crystal	symmetry	system	method	remark	result	measured
CrO3	Ama2	+1% strain applied along the [100] axis	PBE+D3(BJ)	-	mean atomic volume 14.6 Å³/atom	unstrained CrO3 (Ama2): volume = 14.71 Å³/atom (diffraction)
O5SbTa	Pm	ε_biax = +1.6% in the (100) plane	DFT-LDA	-	longest center-to-vertex distance in the Sb coordination polyhedron 2.101 angstrom; lattice strain perpendicular to the (100) planes -1.569 %	-
LaYPt4Ga4	P4mm	-	GGA-PBE	-	mean atomic volume 19.4 Å³/atom	-
α-BeI2	Ibam	-	r2SCAN+D3(BJ)	without LO-TO splitting	highest phonon wavenumber at q = 0 (without LO–TO splitting) 500 cm^-1	-
InLi2O4Y	I-4m2	-	GGA-PBE	-	frequency of the lowest Γ-point optical mode (negative values denote imaginary frequencies) 48.21 cm^-1	-
BaCoPtAs2	I-4m2	-	GGA-PBEsol	not the ground state	ΔH_f -0.63 eV per atom	-
Al2O5Si	C2/c	-	MACE-MPA-0 (machine-learned potential)	-	total energy with respect to the P-1 structure 85.10 meV/atom	-
CNNbTi	P3m1	-	PET-MAD-S 1.6 (machine-learned potential)	-	frequency of the lowest Γ-point optical mode (negative values denote imaginary frequencies) 73.08 cm^-1	-
As4Mo3Nb	Pm	-	PET-MAD-S 1.6 (machine-learned potential)	-	polycrystalline shear modulus in the Voigt-Reuss-Hill approximation 75.13 GPa; Young's modulus (Voigt–Reuss–Hill average) 192.4 GPa	-
Cu5W	P6_322	-	rSCAN	doubtful: it includes the strain energy of another functional's geometry	ΔH_f 0.37 eV per atom	-
MgO2Zn	R3m	-	rSCAN	-	theoretical energy band gap 2.21 eV	Mg0.5Zn0.5O (alloy): band gap = 4.5 eV (film)
orthorhombic Cu2GeSe3	Imm2	under biaxial strain of +1% in the (001) plane, other dimensions fixed	DFT-LDA	-	theoretical energy band gap 0.00 eV	unstrained Cu2GeSe3 (Imm2): band gap = 0.8 eV
Al2InN6Y3	P31m	-	r2SCANh	-	theoretical energy band gap 2.26 eV	-
Al3As2P	I-4m2	+2.25% strain applied along the [100] axis	PET-MAD-S 1.6+D3(BJ) (machine-learned potential)	-	mean atomic volume 22.0 Å³/atom	-
AlLuO3	C2/m	-	GGA-PBE	doubtful	directional harmonic mean hole mass ⟨1/m_h*⟩⁻¹ 1.201 m0	-
AgPb4S4Se4	R3m	-	PET-OMAD-S (machine-learned potential)	-	mean atomic volume 27.0 Å³/atom	-
BaO6SnSrZr	Pmmm	-	GGA-PBE	doubtful: it includes the strain energy of another functional's geometry	ΔH_f -2.66 eV per atom	-
HfO6RuSr2	P4/mmm	-	r²SCAN	-	DOS within ~0.2 eV of E_F 0.179 states/eV per atom; spin polarization near the Fermi level -99.65 %; largest single-site spin moment (m_max) 1.467 μ_B	-
AuIn2LiSe4	I-4	-	GGA-PBEsol	-	mean atomic volume 26.3 Å³/atom	-
N2Se2VW	P4/mmm	ε_biax = +3% in the (001) plane	GGA-PBE	-	net magnetic moment μ 0.22 μB/atom	-
ZrNbGe2Si2	C2	-	MACE-MPA-0 (machine-learned potential)	without LO-TO splitting	highest phonon wavenumber at q = 0 (without LO–TO splitting) 327 cm^-1	-
fcc Mg	-	-	DFT-LDA	-	mean atomic volume 21.8 Å³/atom	Mg (P63/mmc): volume = 23.24 Å³/atom (diffraction)
Ge2O6TiZr	Pmm2	-	MACE-MPA-0 (machine-learned potential)	doubtful: it relaxed to a cell whose proportions differ from the given one's by over 8%	frequency of the lowest Γ-point optical mode (negative values denote imaginary frequencies) -178.8 cm^-1	-
MoO6Te	-	freestanding sheet, under an in-plane biaxial strain of +1.5%	GGA-PBEsol	-	E_strain 3.313 meV/atom; mean normal membrane stress (tension positive) 2.159 N/m	-
CdS	F-43m	with the lattice vectors of CdSe	GGA-PBE	-	theoretical smallest valence-to-conduction band gap at the same k-point 0.709 eV	unstrained CdS (wurtzite, P63mc): band gap = 2.5 eV (bulk)
InBSb2	P3m1	at 3 GPa	GGA-PBE	-	DOS within ~0.2 eV of E_F 0.275 states/eV per atom; mean magnitude of the group velocity on the Fermi surface 5.105 10⁵ m/s	-
BaO6SrTi2	Pm	ε_biax = +0.8% in the (100) plane	GGA-PBEsol	-	lattice parameter along the a axis 3.924 angstrom; lattice parameter b 3.962 angstrom; lattice constant c 7.976 angstrom; mass per unit volume 5.580 g cm⁻³; mean nearest-neighbor separation 2.069 angstrom; minimum distance from Ti to its nearest neighbors 1.835 angstrom	-
Ba3O9SnTi2	Cmm2	-	GGA-PBEsol	doubtful	directional harmonic mean hole mass ⟨1/m_h*⟩⁻¹ 1.095 m0	-
Ba2HfO6Zr	P4/mmm	-	PBEsol+U	-	polycrystalline shear modulus in the Voigt-Reuss-Hill approximation 102.0 GPa; Young's modulus (Voigt–Reuss–Hill average) 254.0 GPa; C11 333.5 GPa; C12 82.69 GPa; C13 82.69 GPa	-
PbSi5C3Ge3	P3m1	+1.5% uniaxial strain along [1-100]	GFN1-xTB (tight binding)	-	mean atomic volume 17.8 Å³/atom	-
BaDyFe2O5	Pmma	-	PBE+U	4f levels left out	theoretical band gap on the k-point mesh, which may exceed the true gap (0 if below 0.1 eV) 1.51 eV	-
CoCs2F6Li	R-3m	-	GGA-PBEsol	-	lattice parameter along the a axis 6.096 angstrom; lattice constant c 28.94 angstrom; mass per unit volume 4.767 g cm⁻³; mean nearest-neighbor separation 2.177 angstrom; minimum distance from Cs to its nearest neighbors 3.015 angstrom; longest center-to-vertex distance in the Cs coordination polyhedron 3.112 angstrom	-